Experimentally, GeSe (orthorhombic layered, Pnma) has a smallest direct gap of 1.21 eV (300 K, photoreflectance). HSE06@PBE predicts that rhombohedral germanium selenide (remark: doubtful: the step to a band edge, which was taken from another method's bands, may not hold here) has a theoretical direct band gap of 0.305 eV.
When GaN (P63mc) is measured, the band gap is 3.4 eV (hexagonal). PBE0 gives hexagonal gallium nitride a theoretical band gap E_g of 3.93 eV.